Compound  Symmetry  System  Functional  Result  lab value
Ba2ReO5(CN)  #6  -  r2SCAN+rVV10  enthalpy of formation -2.00 eV/atom  -
NdNi2As2  P4/nmm  -  PBEsol, quasi-harmonic to first order  PBEsol coefficient of linear thermal expansion (CLTE) at 300 K, averaged over the three axes 12.3 ppm/K; PBEsol mean coefficient of linear thermal expansion (CLTE) between 300 and 1000 K 12.9 ppm/K; GGA-PBEsol mean Grüneisen coefficient at 300 K 2.00; (∂P/∂T)_V at 300 K from PBEsol 4.89 MPa/K  -
MgCuAl  #62  -  r2SCAN+rVV10  ⟨σ_abs⟩/V over the 700–1350 nm band for a small sphere in H₂O 2.8 μm² per μm³; ⟨σ_abs⟩/V over the 400–700 nm band for a small sphere in H₂O 10.8 μm² per μm³  -
SnRe2O9  #15  -  r2SCAN  static εr 7.2  -
Ba(N3)2  #97  -  r2SCAN  atomic volume 17.2 Å^3/atom  -
Li2PdP  P63/mmc  -  r2SCAN  net magnetization 0.00 Bohr magnetons per atom  -
Ca3Cd2  #127  -  r2SCAN, from the optical spectrum  ωp,intra 4.37 eV  -
BaCuScS3  Cmcm  -  HSE06  theoretical smallest direct gap 2.00 eV  band gap 2.06 eV (powder, diffuse reflection spectroscopy)
chalcopyrite MgSiP2  -  -  G0W0@r2SCAN  theoretical smallest direct gap from G0W0 with spin-orbit coupling 2.32 eV; theoretical minimum direct gap minus fundamental gap from G0W0 with spin-orbit coupling 0.00 eV  -
NbBeB  P63/mmc  -  r2SCAN  atomic volume 10.1 Å^3/atom  -
Ti2ReB2  P4/mbm  -  PBEsol, fully quasi-harmonic  fully quasi-harmonic average linear thermal expansivity at 300 K using the PBEsol functional 5.5 ppm/K  -
LiAsTe2  Cc  -  r2SCAN  enthalpy of formation -0.42 eV/atom  -
LiBaGe2  Pnma  -  r2SCAN  enthalpy of formation -0.60 eV/atom  -
Nb4C3  #166  -  r2SCAN  photon-energy span of the hyperbolic band 0.00 eV; chroma 3; L* 79; redness (a*) -1; b* (yellowness/blueness) 2; minimum plasma energy over polarizations 2.64 eV  -
RhPS  #198  temperature: 300  Boltzmann equation in PET-MAD, on a structure that the potential relaxed and DFT didn't  ratio of coherences' conductivity κC to total lattice thermal conductivity at 300 K (Boltzmann equation, machine-learned force field) 0.0 %; fractional four-phonon scattering rate Γ4/Γ_tot of heat-carrying phonons at 300 K from the Boltzmann transport equation (BTE) using an ML interatomic potential 2 %; phonon mean free path at 50% cumulative lattice thermal conductivity at 300 K (BTE, machine-learning potential) 189.9 nm  -
LiZnNbO4  #91  -  HSE06  theoretical E_gap 4.59 eV  -
BiCdO2Cl  #11  -  r2SCAN  ion-clamped dielectric constant 4.39; frequency of the lowest Γ-point optical mode 68 cm-1; highest optical phonon frequency for q → 0 including the nonanalytic term 574 cm-1; mean polar phonon frequency 99 cm-1  -
KNb4O6  P4/mmm  -  isotropic Eliashberg theory in r2SCAN  isotropic Eliashberg Tc (r2SCAN) 4.0 K  -
MgAu2O4  #15  temperature: 300  r2SCAN  lattice thermal conductivity along the most conductive direction at 300 K (BTE, r2SCAN) 7.89 W/mK; lattice thermal conductivity along the least conductive direction at 300 K (BTE, r2SCAN) 5.23 W/mK; ratio of maximum to minimum directional lattice thermal conductivity at 300 K from the Boltzmann transport equation with the r2SCAN functional 1.51; mean κ_lat at 300 K with no phonon–isotope scattering (r2SCAN phonon BTE) 6.16 W/mK; mean phonon Γ/ω (r2SCAN, 300 K) 2.2 %; Wigner coherence term as a fraction of the total lattice thermal conductivity at 300 K (r2SCAN, Boltzmann transport) 5 %  -
Rh6PbAs4  P-6m2  -  PBE  net magnetization 0.00 Bohr magnetons per atom  -
PbThTe  #129  -  r2SCAN+rVV10  B 75 GPa; shear elastic modulus 41 GPa; E 105 GPa  -
LiMg2Zr  #123  -  r2SCAN  atomic volume 21.5 Å^3/atom  -
Nd3Bi7  Cmmm  -  PBEsol, fully quasi-harmonic  fully quasi-harmonic average linear thermal expansivity at 300 K using the PBEsol functional 18.7 ppm/K  -
Ba7B16O31  #5  -  r2SCAN  net magnetization 0.00 Bohr magnetons per atom  -
Mo6SiP8  P31m  -  r2SCAN  net magnetization 0.00 Bohr magnetons per atom  -
AuAlCl4  P-42c  -  the Bethe-Salpeter equation (on r2SCAN's bands)  Eb^BSE (lowest singlet exciton) 1.173 eV; energy separation from S1 to the first bright excitonic state 0.000 meV; first bright exciton's total oscillator strength 0.97 per nm³; oscillator strength of the first bright exciton along its strongest polarization direction 1.4 per nm³; E(S1) − E(T1) 719.8 meV  -
SrCu2O3  Pmmm  -  r2SCAN, for the best-conducting or the mean polarisation  energy of the first plasmon for the polarisation of highest conductivity or averaged over polarisations 2.88 eV  -
Ti2NbGaB4  #156  -  PBE  D_calc 5.75 g/cm³; ΔE vs. competing phases 21 meV per atom; E_coh 6.51 eV/atom; density of states at the Fermi level 0.23 per eV per atom  -
cerussite (PbCO3)  Pnma  -  r2SCAN  theoretical smallest direct gap 3.90 eV  band gap 4.4 eV
TcAlSi  #129  -  r2SCAN+rVV10  net magnetization 0.00 Bohr magnetons per atom  -
NaLi4I5  Cmc21  -  r2SCAN  ion-clamped dielectric constant 2.96  -
Sr5Ga5Si3H2  #160  -  anisotropic Eliashberg theory in r2SCAN  anisotropic Eliashberg Tc (r2SCAN) 5.0 K  -